DFT results

Crystal  Space group  Method  Remark  Result  experiment
AuBe5-type ZrNi5  F-43m  rVV10  -  atomic volume 12.8 Å³ per atom  -
Au$_2$Nb  P6/mmm, #191  OFR2  -  length of lattice vector a 4.636 Å; unit-cell parameter c 2.733 Å  a = 4.61, c = 2.72 Å (diffraction)
Mo$_3$Ni$_2$O$_8$  P6$_3$mc, #186  vdW-DF-cx  in its own antiferromagnetic order  net magnetization 0.00 μB/atom  -
matlockite-type bismuthyl bromide  -  r2SCAN+D4  the highest polar mode's  TO phonon frequency at Γ 474 1/cm  -